First-principles data

orthorhombic InGaO3 in Cmc21, uniaxial strain ε = +1.5% along [100]; HSE06+D3(BJ); volume: 12 Å³ per atom [experiment: unstrained InGaO3 (P63/mmc): volume 11.42 Å³/atom (diffraction)]
Ta2NbSb in P42/mmc; DFT-PBEsol (remark: without LO-TO splitting); highest zone-center phonon frequency: 262 cm⁻¹
monoclinic BiSbSeTe2 in C2/m; rVV10 (remark: without LO-TO splitting); highest zone-center phonon frequency: 156 cm⁻¹
orthorhombic Sc5Al3N8 in Immm; DFT-HSE06; lattice constant a: 4.368 Å; lattice constant b: 4.389 Å; lattice constant c: 17.16 Å; density: 4.218 g/cm³; mean distance to the nearest neighbour: 2.097 Å
rhombohedral In5P4As in R3m; AM05; hole mass (harmonic mean over directions): 0.084 m_e
cubic CsRbMg2Cl6 in Fm-3m; DFT-PBEsol; static dielectric constant: 9
orthorhombic Ca3SeSi3 in Cmmm; DFT-r2SCAN; highest zone-centre vibration of the computed cell: 644.1 cm⁻¹
Na2CuPS4 in I-4; DFT-r2SCAN; calculated band gap: 2.5 eV
orthorhombic Ti3MoSi2 in Fmm2, uniaxial strain ε = -1% along [010]; MACE-MPA-0 (machine-learned potential); lowest optical phonon at the zone centre (negative if imaginary): 105.5 cm⁻¹
D022 TaAl3 in I4/mmm, under biaxial strain of -1.5% in the (100) plane; PET-OMat-S (machine-learned potential); volume: 16 Å³ per atom [experiment: unstrained TaAl3 (I4/mmm): volume 15.75 Å³/atom (293 K, diffraction)]
tetragonal Y3Pd2Ga in P4/mmm; DFT-r2SCAN; density: 6.934 g/cm³; mean distance to the nearest neighbour: 3.033 Å; lattice constant a: 3.505 Å; lattice constant c: 10.71 Å; mean distance from the Ga site to its 14 nearest neighbours: 3.284 Å
trigonal Pt3Cd2 in P-3m1; MS0; volume: 16 Å³ per atom